DFT results

r²SCAN run on Pt2P3N [P21], uniaxial strain ε = -1.5% along [010] finished: calculated minimum direct band gap = 0.961 eV
GLLB-SC run on K3P [P63/mmc] finished: calculated minimum direct band gap = 2.498 eV
PBE0 run on Mg2SiO4 [Cmc21], external pressure of 20 GPa finished: calculated minimum direct band gap = 8.572 eV; vs lab value: Mg2SiO4 (forsterite, Pnma) at ambient pressure: band gap = 8.4 eV (single crystal)
N12-SX run on BiSeO [I4/mmm], external pressure of 2 GPa finished: calculated minimum direct band gap = 1.431 eV
rSCAN run on InAl2As3 [P3m1] finished: calculated minimum direct band gap = 1.336 eV
evGW0@PBEsol run on BeHgMg2Se4 [R3m] finished: calculated minimum direct band gap = 1.652 eV
PBEsol run on MgZn4SeTe4 [R3m] finished: calculated minimum direct band gap = 0.761 eV
r²SCAN run on Mg2C3 [C2/m], biaxially strained by +3% in the (100) plane, cell otherwise fixed finished: calculated minimum direct band gap = 2.303 eV
r2SCAN+D3(BJ) run on tungstenite (WS2) [P63/mmc], uniaxial strain ε = +2.25% along [11-20] finished: calculated minimum direct band gap = 1.772 eV; vs lab value: unstrained WS2 (P63/mmc): smallest direct gap = 2.0 eV (300 K, A exciton transition energy, exciton binding not added)
r²SCAN run on orthorhombic-I ZrO2 [Pbca] finished: calculated minimum direct band gap = 4.413 eV; vs lab value: ZrO2 (monoclinic, P21/c): smallest direct gap = 5.3 eV (electron energy loss spectroscopy)
CAM-B3LYP run on hexagonal diamond Si, biaxially strained by +1.5% in the (0001) plane, cell otherwise fixed finished: calculated minimum direct band gap = 4.223 eV, energy relative to the unstrained structure = 6.775 meV atom⁻¹, avg. in-plane stress (+ = tension) = 3.735 GPa; vs lab value: unstrained Si (phase not stated): smallest direct gap = 3.4 eV (4.2 K, at the Γ point)
HSE06 run on Rb2NaInI4 [P2/m], biaxial ε∥ = +0.75%, (100) plane finished: calculated minimum direct band gap = 3.603 eV
M08-HX run on KLi2P [R3m] finished: calculated minimum direct band gap = 2.465 eV
TASK run on Ga2Al3P3As2 [R3m], biaxial ε∥ = +1%, (0001) plane finished: calculated minimum direct band gap = 2.254 eV
PBEsol+D3(BJ) run on C3H12GaN [R3m] finished: calculated minimum direct band gap = 5.635 eV
HSE06 run on In3BP3Sb [Amm2] finished: calculated minimum direct band gap = 0.988 eV, directional harmonic mean hole mass ⟨1/mh*⟩⁻¹ = 0.154 m₀, Voigt–Reuss–Hill shear modulus = 40.97 GPa, Young's modulus (Voigt–Reuss–Hill average) = 103.4 GPa, Poisson's ratio (Voigt–Reuss–Hill average) = 0.262, Vickers hardness (empirical model) = 6.186 GPa